Simulation summary

Task: estimate the r²SCAN0 result for Al4P2AsSb (R3m, #160) (at a pressure of 2 GPa).
Answer: computed energy band gap 1.58 eV

Task: estimate the r²SCAN+SOC result for BaRh2Sn (R-3m, #166) (uniaxially strained by +1.5% along [0001], zero transverse strain).
Answer: computed energy band gap 0.00 eV

Q: What does HSE06 give for MgHg3O4 (Cmcm)?
A: The computed energy band gap is 1.50 eV.

Q: What does LDA give for Ta2Nb3CN4 (P-6m2)?
A: The computed energy band gap is 0.00 eV.

Task: estimate the HSE06 result for SrZnO2 (R-3m) (at 3 GPa).
Answer: computed energy band gap 3.93 eV
When SrZnO2 (Pnma) is measured, the band gap is 3.95 eV (nanostructure, optical absorption edge).

Task: estimate the HSE06 result for Ti3Pt2Ga (P4/mmm, #123).
Answer: computed energy band gap 0.00 eV

Task: estimate the WC result for BaSrAlTaO6 (F-43m).
Answer: computed energy band gap 3.61 eV

Q: What does HSE06 give for Hf3SnO8 (P-43m)?
A: The computed energy band gap is 5.78 eV.